formula, symmetry, system, functional, remark, result, measured
trigonal Al3Ca3SbSi2O14, P321, -, hybrid DFT (HSE06), -, V/N 11.9 A^3/atom, -
cubic SrRh4As12 (strontium rhodium arsenide), Im-3, -, DFT (r2SCAN), -, net magnetization 0.00 μB per atom, -
CaZrPt2As2, P63/mmc, -, DFT (r2SCAN), -, calculated density 9.40 g/cc; energy relative to competing phases 35 meV/atom; cohesive energy per atom 5.29 eV atom⁻¹; Fermi-level density of states 0.38 per eV per atom, -
Sc2VPd9, P4/mmm, -, DFT (r2SCAN), -, V/N 15.3 A^3/atom, -
NaBiO2, C2/c, -, DFT (r2SCAN), -, shear modulus 25 GPa; modulus of elasticity 63 GPa, -
EuOBr, P4/nmm, -, DFT (r2SCAN), the magnetic order is undecided, net magnetization 2.00 μB per atom, -
monoclinic Ba2NdAlO5 (barium neodymium aluminum oxide), P21, -, hybrid DFT (HSE06), 4f levels left out, calculated smallest direct gap 5.39 eV, -
tetragonal Mn5GeB2, I4/mcm, "(110) surface, slab: large", DFT (r2SCAN), -, Ead of N using r²SCAN -0.85 eV; Ead of O using r²SCAN -1.26 eV; nitrogen adsorption energy minus oxygen adsorption energy with the r2SCAN meta-GGA functional 0.404 eV, -
rhombohedral Zr16Mo4C19 (zirconium molybdenum carbide), R3m, spin-restricted, DFT (r2SCAN), -, ΔHf -0.80 eV atom⁻¹, -
rhombohedral B13C2, R-3m, (20-25) surface, DFT (r2SCAN), -, γ_surf 2.86 J/m^2, -
CaTi3O, Cmcm, -, DFT (r2SCAN), -, ΔHf -0.97 eV atom⁻¹, -
tetragonal Th-Ga compound Th3Ga2, P4/mbm, -, DFT (r2SCAN), -, V/N 27.2 A^3/atom, volume = 27.03 Å³/atom (diffraction)
C54 TiSi2, Fddd, C interstitial (C_i), DFT (r2SCAN), -, Eb of one added C atom -2.06 eV; V(host + one C atom) − V(host) 2.5 Å^3; ΔM_tot of the cell on adding one C atom 0.00 μ_B, -
lautite (CuAsS), -, (100) surface, the study of adsorption in HSE06 (starting from r²SCAN's structures), -, hybrid-DFT (HSE06) adsorption energy for *S 0.77 eV, -
orthorhombic Y-Mg-Ni compound YMgNi, Cmcm, (010) surface, RPBE, -, H adsorption energy (RPBE) -0.66 eV; DFT-RPBE CH3 adsorption energy 0.44 eV; relative adsorption energy Ead(H) − Ead(CH3) at the RPBE level -1.10 eV, -
rhombohedral ordered In1.5Ga0.5O3, R-3, (21-31) surface, DFT (r2SCAN), may be polar, γ_surf 1.25 J/m^2, -
monoclinic YRbP2O7, P21/c, -, DFT (r2SCAN), -, V/N 16.2 A^3/atom, "volume = 15.96 Å³/atom (293 K, diffraction)"
monoclinic SnHgAg2Te2S2, C2, neutral Ag vacancy (VAg), r²SCAN+rVV10, -, net moment change per monovacancy (ΔM_vac) 0.00 μ_B, -
orthorhombic GaHgSbTe, Pmm2, -, r²SCAN+rVV10, -, ΔHf -0.14 eV atom⁻¹, -
Y6C3I2, C2/m, -, DFT (r2SCAN), -, net magnetization 0.00 μB per atom, -
K4CdAs2, R-3m, (0001) surface, DFT (r2SCAN), -, semilocal EA 1.74 eV; ionization potential (semilocal DFT) 2.68 eV, -
orthorhombic Sr3Bi2O (strontium bismuth oxide), Cmcm, -, DFT (r2SCAN), -, shear modulus 22 GPa; modulus of elasticity 56 GPa, -
PdCd3, I4/mmm, -, DFT (r2SCAN), -, ΔHf -0.25 eV atom⁻¹, -
orthorhombic BaVN2 (barium vanadium nitride), Cmce, -, DD-r²SCANH with spin-orbit coupling, -, excess of the smallest direct bandgap over the fundamental bandgap at the DD-r2SCANH level 0.18 eV, -